Ca2Fe2RuO8 [C2] was studied in r2SCAN, where its theoretical band gap equals 0.47 eV.
Within HSE06, KAs4O6I [P6/mmm] is found to have a theoretical band gap of 3.63 eV.
Within r2SCAN0, HfMgF₆ [No. 149] is found to have a theoretical band gap of 11.45 eV.
CrGd₃O₅Te [No. 99] was studied in r2SCAN+U, where its theoretical band gap equals 0.20 eV.
Within HSE06, TiBaNa₂O₄ [No. 121] is found to have a theoretical band gap of 5.72 eV.
Within r2SCAN+U, RhNiOF₇ [No. 12] is found to have a theoretical band gap of 0.00 eV.
WCuPN₄ [No. 82] was studied in PBE, where its theoretical band gap equals 0.42 eV.
LaCs₃F₆ [No. 148] was studied in HSE06, where its theoretical band gap equals 7.72 eV.
CaLiH₃ [No. 221] was studied in DD-RSH-CAM, where its theoretical band gap equals 2.90 eV.
Within r2SCAN, TiAcO₃ [No. 221] is found to have a theoretical band gap of 0.00 eV.
CrFeO₃ [No. 161] was studied in PBE+U, where its theoretical band gap equals 1.96 eV. As measured, CrFeO3 (alloy, R-3c) has a band gap of 1.67 eV (diffuse reflectance at room temperature).
Ag₂CsSb₂ [No. 139] was studied in r2SCAN+rVV10, where its theoretical band gap equals 0.00 eV.